Computed values

1. RuNiAl2 in P4/mmm: hybrid DFT (HSE06) density of electronic states g(E) within roughly 0.2 eV on either side of the Fermi level 0.133 states/eV per atom
2. Co2Ga2Se5 in P-3m1, No. 164, fixed Mn2Ga2Se5 cell: r2SCAN+rVV10 density of electronic states g(E) within roughly 0.2 eV on either side of the Fermi level 0.229 states/eV per atom, maximum local spin moment 1.253 Bohr magnetons, μ_orb of the most magnetic element 0.039 Bohr magnetons
3. PbCd2SeTe2 in I4/mmm, No. 139, fixed PbGe2SeTe2 cell: DFT (r2SCAN) density of electronic states g(E) within roughly 0.2 eV on either side of the Fermi level 0.240 states/eV per atom
4. Mn2Co4AlGe in P4/mmm, No. 123, uniaxial strain ∥ [001]: +3%: DFT-PBEsol density of electronic states g(E) within roughly 0.2 eV on either side of the Fermi level 0.420 states/eV per atom, spin polarisation of the electronic states near the Fermi level 92.81 %, maximum local spin moment 2.732 Bohr magnetons, strain energy 5.185 meV atom⁻¹, uniaxial tensile stress (negative in compression) 4.782 GPa
5. Zr5S4 in I4/m, No. 87, -0.75% equibiaxial strain in (001): r2SCAN-L density of electronic states g(E) within roughly 0.2 eV on either side of the Fermi level 0.705 states/eV per atom
6. Ca2Ni2O5 in P4/mmm, No. 123, +1.2% equibiaxial strain in (110): SG4 density of electronic states g(E) within roughly 0.2 eV on either side of the Fermi level 0.628 states/eV per atom, strain energy 2.334 meV atom⁻¹, half-trace of the in-plane stress tensor (compression negative) 3.159 GPa
7. TiNiCo2 in P4/mmm, No. 123, fixed TiRhCo2 cell: DFT (LDA) density of electronic states g(E) within roughly 0.2 eV on either side of the Fermi level 1.009 states/eV per atom, average v_F 2.214 10⁵ m/s, spin polarisation of the electronic states near the Fermi level -61.20 %, maximum local spin moment 0.932 Bohr magnetons
8. MnSiN2 in P63/mmc, No. 194, fixed MnCN2 cell: HISS density of electronic states g(E) within roughly 0.2 eV on either side of the Fermi level 0.147 states/eV per atom, maximum local spin moment 4.233 Bohr magnetons
9. dhcp Al in P63/mmc, +1.5% biaxial strain in the (0001) plane: DFT (r2SCAN) density of electronic states g(E) within roughly 0.2 eV on either side of the Fermi level 0.356 states/eV per atom, average v_F 13.67 10⁵ m/s, strain energy 4.752 meV atom⁻¹, half-trace of the in-plane stress tensor (compression negative) 2.558 GPa
10. Sc5P4S in I4/mmm, No. 139, at p = 3 GPa: r2SCAN+rVV10 density of electronic states g(E) within roughly 0.2 eV on either side of the Fermi level 0.186 states/eV per atom
11. Mo5W4Al in P4/mmm: rVV10 density of electronic states g(E) within roughly 0.2 eV on either side of the Fermi level 0.712 states/eV per atom
12. Zr2Ru3PdSi2Ge in Amm2, No. 38: BEEF-vdW (remark: doubtful: the average over energy may be far from the value at the Fermi level itself, and can even change the other way) density of electronic states g(E) within roughly 0.2 eV on either side of the Fermi level 0.684 states/eV per atom
13. Co4Ga in I4/m, No. 87, -3.6% equibiaxial strain in (001): optB88-vdW+SOC density of electronic states g(E) within roughly 0.2 eV on either side of the Fermi level 1.364 states/eV per atom, maximum local spin moment 1.237 Bohr magnetons, largest absolute orbital contribution to an atom's magnetic moment 0.065 Bohr magnetons
14. WNi7 in Fm-3m, No. 225, uniaxial strain ∥ [111]: +1.6%: hybrid DFT (HSE06) density of electronic states g(E) within roughly 0.2 eV on either side of the Fermi level 0.299 states/eV per atom, spin polarisation of the electronic states near the Fermi level -51.83 %
15. PtCu5Al4 in P3m1, No. 156, -2.4% equibiaxial strain in (0001): BLYP density of electronic states g(E) within roughly 0.2 eV on either side of the Fermi level 0.293 states/eV per atom
16. Nb2AuC in P63/mmc, No. 194, +3% equibiaxial strain in (11-20): MS2 density of electronic states g(E) within roughly 0.2 eV on either side of the Fermi level 0.535 states/eV per atom
17. Ti3Au in Pm-3m, No. 221, fixed Ti3Cu cell: WC density of electronic states g(E) within roughly 0.2 eV on either side of the Fermi level 1.496 states/eV per atom, average v_F 2.039 10⁵ m/s
18. MoRh6Sn in P4/mmm, +1% biaxial strain in the (001) plane: DFT (r2SCAN) density of electronic states g(E) within roughly 0.2 eV on either side of the Fermi level 0.604 states/eV per atom, strain energy 3.357 meV atom⁻¹, half-trace of the in-plane stress tensor (compression negative) 3.765 GPa
19. Co2FeAl in Fm-3m: DFT (r2SCAN) density of electronic states g(E) within roughly 0.2 eV on either side of the Fermi level 0.281 states/eV per atom, average v_F 6.043 10⁵ m/s, spin polarisation of the electronic states near the Fermi level 31.48 %, maximum local spin moment 2.947 Bohr magnetons, μ_orb of the most magnetic element 0.037 Bohr magnetons [measured: CoFe0.5Al0.5 (Pm-3m): ordered moment 2.68 μB (film, 10 nm, for Fe, 300 K, XMCD sum rules)]
20. GaCoF6 in R-3, No. 148, uniaxial strain ∥ [0001]: -0.75%: DFT-PBEsol density of electronic states g(E) within roughly 0.2 eV on either side of the Fermi level 0.767 states/eV per atom, spin polarisation of the electronic states near the Fermi level -100 %, maximum local spin moment 3.111 Bohr magnetons, strain energy 0.221 meV atom⁻¹, uniaxial tensile stress (negative in compression) -0.670 GPa
21. HfSc2Pt2Ag3 in Amm2: DFT-PBEsol density of electronic states g(E) within roughly 0.2 eV on either side of the Fermi level 0.586 states/eV per atom
22. AuPd3 in Cmmm, No. 65, at p = 1.5 GPa: OFR2 density of electronic states g(E) within roughly 0.2 eV on either side of the Fermi level 1.453 states/eV per atom, average v_F 2.766 10⁵ m/s
23. NbRuSi in P-62m, No. 189: DFT-PBEsol density of electronic states g(E) within roughly 0.2 eV on either side of the Fermi level 0.730 states/eV per atom
24. FeCo3Pd in P21/m, No. 11: DFT-PBEsol density of electronic states g(E) within roughly 0.2 eV on either side of the Fermi level 0.865 states/eV per atom, spin polarisation of the electronic states near the Fermi level -67.68 %, maximum local spin moment 2.733 Bohr magnetons
25. NbW in Amm2, +1.6% uniaxial strain along [001], other dimensions held: optB88-vdW density of electronic states g(E) within roughly 0.2 eV on either side of the Fermi level 0.631 states/eV per atom
26. ordered Sr0.5Ca0.5PdSn2Si in C2, No. 5, fixed SrCaPd2Ga4Si2 cell: HSEsol density of electronic states g(E) within roughly 0.2 eV on either side of the Fermi level 0.310 states/eV per atom
27. ScFe4Ga in F-43m, No. 216, ↑↑ spin arrangement: WC density of electronic states g(E) within roughly 0.2 eV on either side of the Fermi level 0.668 states/eV per atom, spin polarisation of the electronic states near the Fermi level -17.88 %, maximum local spin moment 1.681 Bohr magnetons
28. D0a NbNi3, uniaxial strain ∥ [100]: -3%: DFT-PBEsol density of electronic states g(E) within roughly 0.2 eV on either side of the Fermi level 0.643 states/eV per atom, strain energy 10.82 meV atom⁻¹, uniaxial tensile stress (negative in compression) -9.568 GPa
29. MnZn2InN in P4/mmm, No. 123, fixed MnCo2InN cell: vdW-DF2 density of electronic states g(E) within roughly 0.2 eV on either side of the Fermi level 0.436 states/eV per atom, spin polarisation of the electronic states near the Fermi level -37.12 %, maximum local spin moment 2.323 Bohr magnetons
30. Rb4PtAs2 in R-3m, No. 166, at p = 3 GPa: DFT (r2SCAN) density of electronic states g(E) within roughly 0.2 eV on either side of the Fermi level 0.931 states/eV per atom
31. Sr2Cu3O5 in Cmmm, No. 65, +2% biaxial (010) strain at constant perpendicular cell length: DFT (r2SCAN) density of electronic states g(E) within roughly 0.2 eV on either side of the Fermi level 0.320 states/eV per atom, strain energy 7.439 meV atom⁻¹, half-trace of the in-plane stress tensor (compression negative) 4.307 GPa
32. Hf2Ni3Si4 in P-3m1, No. 164: AM05 density of electronic states g(E) within roughly 0.2 eV on either side of the Fermi level 0.358 states/eV per atom